Calculated properties

Y2BaO4 (Cmcm, No. 63) / WC / theoretical maximum bandgap in the neighbourhood of the Fermi energy 2.809 eV / theoretical HOMO-LUMO gap 2.809 eV
trigonal GeSb4Te7, Lu-for-Sb substitution (site 1 of 2), 1 in 12 / r²SCAN+rVV10 / theoretical maximum bandgap in the neighbourhood of the Fermi energy 0.538 eV / theoretical HOMO-LUMO gap 0.538 eV [measured: GeSb4Te7 (amorphous): optical gap 0.5 eV (film, optical transmission)]
ZnCd4SeTe4 (Cm, No. 8), neutral Te vacancy (site 3 of 4), 30-atom cell / HSE06 hybrid DFT / theoretical maximum bandgap in the neighbourhood of the Fermi energy 1.482 eV / theoretical HOMO-LUMO gap 1.482 eV
InAgMg2S4 (I-42m, No. 121) / HISS / theoretical maximum bandgap in the neighbourhood of the Fermi energy 3.326 eV / theoretical HOMO-LUMO gap 3.326 eV
Mg3CdZn2Se6 (Cm), neutral Se vacancy (site 6 of 6), 36-atom cell / TASK / theoretical maximum bandgap in the neighbourhood of the Fermi energy 2.997 eV / theoretical HOMO-LUMO gap 2.997 eV
Ga5InBAs7 (R3m, No. 160), Sn-for-In substitution, 1 in 4 / HSE06 hybrid DFT / theoretical maximum bandgap in the neighbourhood of the Fermi energy 0.465 eV / theoretical HOMO-LUMO gap 0.000 eV
Al2Ca3O6 (I4/mmm, No. 139), P-for-O substitution (next to 1 Al), 1 in 30 / DFT (PBEsol) / theoretical maximum bandgap in the neighbourhood of the Fermi energy 2.417 eV / theoretical HOMO-LUMO gap 0.000 eV
CuYBaSe3 (Cmcm, No. 63), Cl-for-Se substitution (4-fold site), 1 in 18 / HSE06 hybrid DFT / theoretical maximum bandgap in the neighbourhood of the Fermi energy 1.802 eV / theoretical HOMO-LUMO gap 0.000 eV
KH4MnO2Cl3 (P-1, No. 2), F-for-O substitution (site 2 of 2), 1 in 8 / HSE06 hybrid DFT / theoretical maximum bandgap in the neighbourhood of the Fermi energy 2.759 eV / theoretical HOMO-LUMO gap 1.083 eV / total magnetization of the cell 19 μ_B / largest on-site spin moment 4.412 μ_B
chalcopyrite SnZnAs2, Zr-for-Zn substitution, 1 in 8 / HSE06 hybrid DFT / theoretical maximum bandgap in the neighbourhood of the Fermi energy 0.730 eV / theoretical HOMO-LUMO gap 0.000 eV [measured: undoped SnZnAs2 (chalcopyrite, I-42d): band gap 0.73 eV (300 K)]
H6NC2OCl (P2_1/m, No. 11), P-for-C substitution (next to 3 H), 1 in 8 / HSEsol / theoretical maximum bandgap in the neighbourhood of the Fermi energy 3.159 eV / theoretical HOMO-LUMO gap 2.027 eV / total magnetization of the cell 1 μ_B / largest on-site spin moment 0.235 μ_B
3R β-CuCNS (R3m), Cd substituting for Cu, 12.5% Cd / PBEsol+D3(BJ) / theoretical maximum bandgap in the neighbourhood of the Fermi energy 1.354 eV / theoretical HOMO-LUMO gap 0.000 eV [measured: undoped CuCNS (beta, hexagonal (rhombohedral), R3m): band gap 3.6 eV (powder, UV-visible absorption)]
As2Se3, sheet / HSE06 hybrid DFT / theoretical maximum bandgap in the neighbourhood of the Fermi energy 1.129 eV / theoretical HOMO-LUMO gap 1.129 eV
InHg2CuS4 (Pmn2_1, No. 31), Ni-for-Cu substitution, 1 in 4 / HSE06 hybrid DFT / theoretical maximum bandgap in the neighbourhood of the Fermi energy 0.371 eV / theoretical HOMO-LUMO gap 0.371 eV / total magnetization of the cell 1 μ_B / largest on-site spin moment 0.931 μ_B
Cu2AgPS4 (Pmn2_1, No. 31) / HSE06 hybrid DFT / theoretical maximum bandgap in the neighbourhood of the Fermi energy 2.478 eV / theoretical HOMO-LUMO gap 2.478 eV
RbSb (P21/c), Bi substituting for Sb (8-fold site), 1 in 16 / DFT-LDA / theoretical maximum bandgap in the neighbourhood of the Fermi energy 0.538 eV / theoretical HOMO-LUMO gap 0.538 eV [measured: undoped RbSb (phase not stated): band gap 0.88 eV]
Fe2MgP2O8 (P1, No. 1) / r2SCAN meta-GGA / theoretical maximum bandgap in the neighbourhood of the Fermi energy 0.852 eV / theoretical HOMO-LUMO gap 0.479 eV
Tl2HgSnSe4 (I-42m), Te substituting for Se, 6.25% Te / DD-RSH-CAM (remark: doubtful: the step to a band edge, which was taken from another method's bands, may not hold here) / theoretical maximum bandgap in the neighbourhood of the Fermi energy 1.453 eV / theoretical HOMO-LUMO gap 1.453 eV [measured: undoped Tl2HgSnSe4 (I-42m): band gap 1.26 eV]
RbGaP (C2/m), neutral P interstitial, 36-atom cell / r²SCAN+D4 / theoretical maximum bandgap in the neighbourhood of the Fermi energy 0.829 eV / theoretical HOMO-LUMO gap 0.000 eV
wurtzite-derived ZnSiN2 / DD-r²SCANH / theoretical maximum bandgap in the neighbourhood of the Fermi energy 5.542 eV / theoretical HOMO-LUMO gap 5.542 eV
CoMnTiGe (F-43m, No. 216), Ga-for-Ge substitution, 1 in 8 / r2SCAN meta-GGA / theoretical maximum bandgap in the neighbourhood of the Fermi energy 0.283 eV / theoretical HOMO-LUMO gap 0.000 eV
SnAg2Sc2S6 (C2/m, No. 12), neutral S on the Ag site, 33-atom cell / DFT (PBEsol) (remark: doubtful: this method may have relaxed the cell to another structure than the given one) / theoretical maximum bandgap in the neighbourhood of the Fermi energy 0.228 eV
Ga5In3P7As (Pmm2, No. 25) / r2SCAN meta-GGA / theoretical maximum bandgap in the neighbourhood of the Fermi energy 1.320 eV / theoretical HOMO-LUMO gap 1.320 eV
BeH2 (I-42d, No. 122) / DD-r²SCANH / theoretical maximum bandgap in the neighbourhood of the Fermi energy 7.404 eV / theoretical HOMO-LUMO gap 7.404 eV
Zn5Cd2S5Se2 (R3m, No. 160) / DFT-LDA / theoretical maximum bandgap in the neighbourhood of the Fermi energy 1.093 eV / theoretical HOMO-LUMO gap 1.093 eV
ordered PbSe0.75Te0.25 (Cmmm, No. 65) / HSE06 hybrid DFT / theoretical maximum bandgap in the neighbourhood of the Fermi energy 0.688 eV / theoretical HOMO-LUMO gap 0.688 eV
KSO4 (P-1), F substituting for O (site 4 of 4), 1 in 16 / r2SCAN meta-GGA / theoretical maximum bandgap in the neighbourhood of the Fermi energy 3.885 eV / theoretical HOMO-LUMO gap 0.709 eV
CaAg2SnS4 (I-42m), neutral Ca interstitial, 32-atom cell / DD-RSH-CAM / theoretical maximum bandgap in the neighbourhood of the Fermi energy 2.108 eV / theoretical HOMO-LUMO gap 2.108 eV
Zn5CdSSe5 (Cm, No. 8) / HLE17 / theoretical maximum bandgap in the neighbourhood of the Fermi energy 2.100 eV / theoretical HOMO-LUMO gap 2.100 eV
Sc2Ba2O5 (C2/c, No. 15), H-for-O substitution (site 2 of 4), 1 in 20 / DFT (PBEsol) (remark: doubtful: two programs disagree under PBEsol) / theoretical maximum bandgap in the neighbourhood of the Fermi energy 2.164 eV / theoretical HOMO-LUMO gap 0.145 eV
Sr5LuO12 (Cm), close pair / HISS / theoretical maximum bandgap in the neighbourhood of the Fermi energy 5.051 eV / theoretical HOMO-LUMO gap 5.051 eV
NiAs-type MgTe, Ge-for-Te substitution, 6.25% Ge / HSE06 hybrid DFT / theoretical maximum bandgap in the neighbourhood of the Fermi energy 0.740 eV / theoretical HOMO-LUMO gap 0.740 eV / total magnetization of the cell 2 μ_B / largest on-site spin moment 0.522 μ_B [measured: undoped MgTe (phase not stated): band gap 3.49 eV]